ordered Sn0.125Ge0.75Si0.125 (space group P3m1, No. 156), neutral Si vacancy (V_Si), 32-atom simulation cell
functional: DFT-LDA
density of states within about 0.4 eV of the Fermi energy: 0.214 states/eV per atom

(010)-oriented Au2O3 surface (space group Fdd2, No. 43), d_slab = 6.4 Å
functional: HSE06@PBE
ionization energy: 7.36 eV

(110)-oriented BaMnAu2 surface (space group P4/mmm, No. 123), d_slab = 4.9 Å
functional: DFT (PBEsol)
density of states within about 0.2 eV of the Fermi energy: 0.525 states/eV per atom
DOS spin polarization near E_F: -25.65 %
maximum site-projected spin moment: 4.099 μ_B

(100)-oriented ordered Zr0.5Ti0.5O2 surface (space group I-4m2, No. 119), d_slab = 7.7 Å
functional: hybrid DFT (HSE06)
computed bandgap energy: 4.64 eV
experiment: bulk Zr0.5Ti0.5O2 (alloy, Pbcn): band gap = 3.65 eV (diffuse reflectance at room temperature)

(010)-oriented NiSi surface (space group Pmmn, No. 59), d_slab = 8.2 Å
functional: DFT (PBE)
density of states within about 0.2 eV of the Fermi energy: 0.296 states/eV per atom

orthorhombic tridymite (SiO2) (space group C2221, No. 20), (110) face, d_slab = 4.4 Å
functional: DFT (PBE)
surface energy: 0.53 J m-2
experiment: SiO2 (phase not stated): mean surface energy = 0.2577 J/m² (powder, filler surface in air, sum of dispersion and polar components, gravimetric wetting measurement)

Cd2PI (space group P3m1), (11-20) surface, 4.3 Å film
functional: DFT (r2SCAN)
computed bandgap energy: 2.54 eV

TaNBr (space group P3m1, No. 156)
functional: DFT-LDA
density of states within about 0.4 eV of the Fermi energy: 0.398 states/eV per atom

MgInAlO4 (space group R3m, No. 160)
functional: MACE-MPA-0 (machine-learned potential)
remark: without LO-TO splitting
ω_max(Γ): 670 cm-1

ordered Na0.5Li0.5H (space group P4/mmm, No. 123)
functional: DFT (PBEsol)
calculated density: 1.197 g/cm3
avg. NN distance r_NN: 2.224 Å
average bond length from Na to its 6 closest atoms: 2.229 Å
average bond length from Li to its 6 closest atoms: 2.229 Å

ordered Sn0.5Si0.5O2 (space group P21, No. 4)
functional: MACE-MPA-0 (machine-learned potential)
formation enthalpy: -2.23 eV atom⁻¹

(001)-oriented alpha-TeO2 surface, d_slab = 5.6 Å
functional: DFT (PBEsol)
surface energy: 0.97 J m-2